First-principles data

When RbAg3Fe4F12 (space group Pm) is calculated with PBE+U, the magnetic moment is 0.00 μB/atom. We ran optB88-vdW on hexagonal ordered NbS$_{1.5}$Se$_{0.5}$ (space group P$\bar{6}$m2) (remark: doubtful: it includes the strain energy of another functional's geometry) and found that its formation energy is -1.26 eV/atom. When tetragonal BaTi$_2$HfO$_6$ (space group P4/mmm) is calculated with DFT (PBE), the density is 6.951 g/cm³, the mean distance to the nearest neighbour is 2.088 Å, the lattice constant a is 3.956 Å, the lattice constant c is 7.746 Å and the mean distance from the Ba site to its 12 nearest neighbours is 2.930 Å. We ran DFT (PBEsol) on rhombohedral CoSnO$_3$ (space group R$\bar{3}$) and found that its largest spin moment on one atom is 2.497 μB. When trigonal Ni$_5$Cu$_3$In$_4$ (space group P3m1) (-1% [0001] uniaxial strain) is calculated with DFT (PBEsol), the density of states within about 0.4 eV of the Fermi level is 0.538 states/eV per atom, the energy relative to the unstrained cell is 0.950 meV/atom and the uniaxial stress, positive in tension is -2.143 GPa. We ran rev-vdW-DF2 on trigonal CdBi$_2$Sb$_2$Te$_7$ (space group P3m1) and found that its formation energy is -0.20 eV/atom. When rhombohedral ZnGeN$_2$ (space group R$\bar{3}$m) is calculated with DFT (PBEsol) (remark: doubtful), the mean electronic relative permittivity is 8.642 and the long-wavelength refractive index (mean over directions) is 2.940. As measured, ZnGeN2 (alloy, P63mc) has a refractive index of 2.35 (film, at 632.8 nm, rutile prism coupling). We ran PET-MAD-S 1.6 (machine-learned potential) on rhombohedral SnZnSe$_2$ (space group R$\bar{3}$m) and found that its shear modulus (Hill average) is 22.86 GPa, its Young's modulus (Hill average) is 61.19 GPa, its elastic constant C11 is 91.81 GPa, its elastic constant C12 is 52.17 GPa, its elastic constant C13 is 44.95 GPa and its elastic constant C33 is 100.6 GPa. When rhombohedral Ga$_6$AlP$_3$As$_4$ (space group R3m) is calculated with DFT (PBEsol), the volume is 21.6 Å³/atom. We ran DFT (PBE) on tetragonal ordered Sn$_{0.5}$Si$_{0.5}$O$_2$ (space group P$\bar{4}$2$_1$m) and found that its lowest optical phonon at the zone centre (negative if imaginary) is 152.5 cm⁻¹, its mean electronic relative permittivity is 4.131 and its long-wavelength refractive index (mean over directions) is 2.033. We ran PBEsol+U on monoclinic ordered CuIn$_{0.5}$Al$_{0.5}$O$_2$ (space group P2/m) (-2.4% (001) biaxial strain) and found that its calculated band gap is 1.15 eV. When tetragonal Mn$_3$SnO (space group P$\bar{4}$m2) is calculated with PBE+U, the magnetic moment is 0.00 μB/atom. When orthorhombic FeCoPtNi (space group Pmmm) is calculated with PET-OMat-S (machine-learned potential), the volume is 12.4 Å³/atom. We ran PBE+U on rhombohedral LiCoOSe (space group R3m) (under 3 GPa pressure) and found that its volume is 12.3 Å³/atom. We ran DFT (r2SCAN) on cubic Mg$_2$PtPd (space group Fm$\bar{3}$m) (remark: doubtful: it includes the strain energy of another functional's geometry) and found that its formation energy is -0.82 eV/atom. When orthorhombic ordered W$_{0.75}$Mo$_{0.25}$Se$_2$ (space group Imm2) (-4.5% (010) biaxial strain) is calculated with PBE+D3(BJ), the volume is 18.4 Å³/atom. We ran PBE+D4 on BiSb (space group P63mc) and found that its calculated band gap is 0.00 eV. When CuAlO2 (space group Pna21) (+1% biaxial strain in the (010) plane) is calculated with rigid-ion Morse (force field) (remark: doubtful: it relaxed to a cell whose proportions differ from the given one's by over 8%), the volume is 9.3 Å³/atom. In experiments on unstrained CuAlO2 (R-3m), the volume is 10.04 Å³/atom (diffraction). When trigonal Co$_2$NiSi$_6$ (space group P$\bar{3}$m1) (-2.4% (0001) biaxial strain) is calculated with DFT (PBE), the volume is 12.6 Å³/atom. We ran PET-MAD-S 1.6 (machine-learned potential) on trigonal AuBiSn$_2$ (space group P$\bar{3}$m1) (remark: without LO-TO splitting) and found that its highest zone-center phonon is 130 cm-1. When trigonal HfZr$_2$O$_6$ (space group P$\bar{3}$m1) (under 8 GPa pressure) is calculated with GW (G0W0 from PBE), the calculated band gap is 4.95 eV. We ran DFT (PBEsol) on orthorhombic Sn$_2$ZnF$_6$ (space group Immm) and found that its electron effective mass is 0.56 m_e. We ran DFT (PBEsol) on anti-K2NiF4-type Ca$_4$Sb$_2$O (+1.6% (001) biaxial strain) and found that its lattice constant a is 4.723 Å, its lattice constant c is 15.99 Å, its density is 3.909 g/cm³, its mean distance to the nearest neighbour is 2.660 Å, its shortest distance from Sb to its first shell of neighbours is 3.151 Å and its longest distance from Sb to its first shell of neighbours is 3.363 Å. In the lab, unstrained Ca4Sb2O (I4/mmm) shows a = 4.677 Å. When orthorhombic ordered InP$_{0.4}$As$_{0.6}$ (space group Imm2) (+0.75% (010) biaxial strain) is calculated with DFT (LDA), the volume is 26.8 Å³/atom. When rhombohedral ZnSnO$_3$ (space group R3m) is calculated with r2SCAN+D3(BJ), the electron effective mass is 0.14 m_e. We ran GLLB-SC on orthorhombic BiPO$_4$ (space group Cmcm) (under 12 GPa pressure) and found that its calculated band gap is 6.35 eV. Experiment gives BiPO4 (phase not stated) at ambient pressure a band gap of 4.2 eV (approximate value). When trigonal Cd$_6$S$_4$SeTe (space group P3m1) is calculated with Stillinger-Weber (force field), the elastic constant C44 is 31.72 GPa, the Poisson's ratio (Hill average) is 0.251, the longitudinal speed of sound in a polycrystal is 4.414 km/s, the transverse speed of sound in a polycrystal is 2.546 km/s and the elastic Debye temperature is 281.8 K. We ran DFT (r2SCAN) on hexagonal Mg$_2$Pt (space group P6$_2$22) (-1% (10$\bar{1}$0) biaxial strain) and found that its density of states within about 0.4 eV of the Fermi level is 0.326 states/eV per atom, its energy relative to the unstrained cell is 1.979 meV/atom and its mean in-plane stress, positive in tension is -1.734 GPa. When Zr3Si3N8 (space group R3) is calculated with LAK, the calculated smallest direct gap is 3.091 eV. When a sheet of ordered Hf$_{0.5}$Zr$_{0.5}$SnSe$_4$ (in-plane ε$_{xx}$ = ε$_{yy}$ = +3%) is calculated with DFT (PBEsol) (remark: doubtful), the density of states within about 0.2 eV of the Fermi level is 0.197 states/eV per atom. When HfSnS4 (space group P-3m1) (+1.6% uniaxial strain along [11-20]) is calculated with optB88-vdW, the electron effective mass is 0.48 m_e. When NaMgAs (space group P4/nmm) (+2.4% biaxial strain in the (001) plane, other dimensions held) is calculated with PBE0@PBE, the calculated band gap is 2.11 eV.